DFT results

Within vdW-DF-cx, BiI2 (I4/mmm) is found to have a volume per atom of 33.1 A^3/atom.

Within PET-MAD-S 1.6 (machine-learned potential), MgAl3B8 (Pmmm) (biaxial ε∥ = +1.2%, (001) plane) is found to have a volume per atom of 8.7 A^3/atom.

SrAl2HfO6 (P4/mmm) was studied in DFT-PBE, where its volume per atom equals 10.2 A^3/atom.

Within PET-MAD-S 1.6 (machine-learned potential), Au2CuSn3 (P63/mmc) is found to have a volume per atom of 21.5 A^3/atom.

Within DFT-PBE, ZrHf2NbN4 (Cmmm) is found to have a volume per atom of 11.6 A^3/atom.

When CaAl2 (Fd-3m) at ambient pressure is measured, the volume is 21.49 Å³/atom (diffraction). MgCu2-type CaAl2 (0.5 GPa) was studied in PBEsol+D3, where its volume per atom equals 20.3 A^3/atom.

Within DFT-PBEsol, ordered CoNiAs1.5P0.5 (Pmm2) (20 GPa) is found to have a volume per atom of 12.0 A^3/atom.

Within MACE-MPA-0 (machine-learned potential), TaNb2N3 (Amm2) is found to have a volume per atom of 10.9 A^3/atom.